According to r²SCAN, Ge1 O6 Si2 (space group C2/c) has a computed minimum direct band gap of 5.61 eV.
At the HSE06 level, Fe1 Li2 O8 W2 (space group P-1) shows a computed VBM–CBM gap of 2.45 eV.
At the PBEsol level, the S1 Sb3 Zr5(21-32) surface (space group P6₃/mcm) shows a specific surface energy of 1.35 J m⁻².
According to RPBE, alpha-BaAl₂Ge₂ has a N adsorption energy (RPBE) of -0.37 eV.
At the r2SCAN+rVV10, without spin-orbit coupling, at 300 K level, Ca1 Cd1 Se2 (space group P-4m2) shows a conduction-band density of states effective mass of 0.22 m0 and a hole density-of-states effective mass of 5.36 m0.
At the r²SCAN level, Al1 Ge1 (space group P-1) shows a net magnetic moment μ of 0.00 μB per atom.
At the r²SCAN level, the Ni2 Si2 Th1(100) surface (space group P4/nmm) (spin-unpolarized) shows a specific surface energy of 1.77 J m⁻².
At the r²SCAN level, thortveitite-type cadmium diarsenate shows a mass density of 5.34 g cm⁻³, an energy above the convex hull of competing phases of 7 meV/atom and a cohesive energy of the solid of 3.94 eV atom⁻¹.
At the r2SCAN+rVV10 level, KLaTiO4 (space group P4/nmm) shows a computed VBM–CBM gap of 2.92 eV. Experimentally, it has a band gap of 4.09 eV (powder).
According to the study of adsorption in HSE06+D4 (starting from r2SCAN+rVV10's structures), the Bi2 Mg1 Te4(0001) surface (space group R-3m) has an E_ads of CO (HSE06+D4) of -0.09 eV.
At the r²SCAN level, Na1 Nb1 O2 (space group P6₃/mmc) shows an average volume per atom of 10.9 Å3/atom. Experiment gives it a volume of 11.01 Å³/atom (diffraction).
According to PBEsol, the (010) surface of KSn3Te4 (space group Cmmm) (another cut) has a specific surface energy of 0.24 J m⁻².
At the r²SCAN level, the Ba2 Se4 Si1(10-1) surface (space group P2₁/m) shows a specific surface energy of 0.25 J m⁻².
At the r²SCAN level, CoAs (space group Pnma) shows a flatness of the Wulff construction of 1.03, a largest {hkl} Wulff area fraction of 37 %, a ⟨γ⟩_Wulff of 1.05 J m⁻² and a formation energy E_f of 5 nm NPs of -0.075 eV atom⁻¹.
At the r²SCAN level, Ga1 Pt1 Th1 (space group P-62m) shows a modulus of rigidity (G) of 49 GPa and a tensile modulus of 131 GPa.
According to r2SCAN+rVV10, MgGa2SiN4 (space group I-42m) has an equilibrium crystal shape (ECS) elongation of 1, a flatness of the Wulff construction of 1.008, a largest {hkl} Wulff area fraction of 61 %, a ⟨γ⟩_Wulff of 2.40 J m⁻², a formation energy E_f of 5 nm NPs of -0.824 eV atom⁻¹ and an equilibrium morphology sphericity of 0.91.
According to the study of a defect (r2SCAN+rVV10, against HSE06's band edges), a Ti substitutional on Ge in Ag2 Ge1 Mg1 Se4 (space group I-4) has a defect formation energy at mid-gap under the most favorable growth conditions of 0.67 eV.
According to r²SCAN, the (221) surface of Zr2TaSi2 (space group P4/mbm) has a specific surface energy of 2.36 J m⁻².
According to r²SCAN, rhombohedral elemental antimony (space group R-3m) (spin-unpolarized) has a computed VBM–CBM gap of 0.00 eV. In experiments on Sb (amorphous), the band gap is 0.1 eV.
According to RPBE, the β-disilver telluride(110) surface has a specific surface energy of 0.02 J m⁻².
According to HSE06, Hg1 Mg1 Se2 (space group I-42d) has a computed VBM–CBM gap of 1.65 eV.
At the r²SCAN level, KAgIn (space group P21/m) shows a bulk modulus K of 20 GPa.
At the r2SCAN+U level, a neutral O monovacancy in wolframite nickel tungsten oxide shows a total magnetic moment change ΔM upon vacancy formation of 0.00 μB.
According to r²SCAN, Ca1 N2 Zn2 (space group P-3m1) has a lightest principal electron mass of 0.17 m0, a m*e along the heaviest axis of 0.17 m0, an energy separation to the next conduction band at the CBM of 2.59 eV, a smallest splitting between the lowest and next conduction bands near the conduction band minimum of 2.49 eV, an abs(Ec↑ − Ec↓) of 0.00 eV and an effective hole mass mh* along the direction of smallest mass of 0.57 m0.
According to HSE06, CaZnO2 (space group Pnma) has a computed minimum direct band gap of 3.79 eV.
At the r²SCAN level, Bi1 La3 O6 (space group I2₁3) shows a net magnetic moment μ of 0.00 μB per atom.
According to r²SCAN, Fe1 Rh4 Si2 (space group Pnma) has a bulk modulus K of 225 GPa.
According to r2SCAN+rVV10, the Ag2 Br6 Mo1(10-10) surface (space group P-31c) has an energy of adsorption of CO using the density functional chosen for this attempt of -0.305 eV.
At the r²SCAN level, the Cd7 Nd2(0001) surface (space group P-3m1) shows a r²SCAN adsorption energy E_ads of molecularly adsorbed H₂O of -0.27 eV.
According to r²SCAN, As1 Ga1 In1 P1 (space group R3m) has a tensile modulus of 97 GPa.
According to r²SCAN, HfTe2 (space group Fd-3m) has a net magnetic moment μ of 0.00 μB per atom.
According to r²SCAN, Ga1 Sm1 Te2 (space group P2₁/m) has a bulk modulus K of 52 GPa.